{"compound": "ordered Hf0.5Zr0.5N(11-20) slab", "space_group": "P-6m2, No. 187", "system": "7.9 Å thin film", "method": "DFT-PBE", "WF [eV]": 3.83}
{"compound": "MoSSe", "space_group": "P-6m2", "experiment": "MoSSe (Janus 1H monolayer, P3m1): optical gap = 1.75 eV (monolayer, 77 K, photoluminescence)", "method": "DFT-PBEsol", "theoretical maximum bandgap in the neighbourhood of the Fermi energy [eV]": 0.574, "theoretical HOMO-LUMO gap [eV]": 0.574}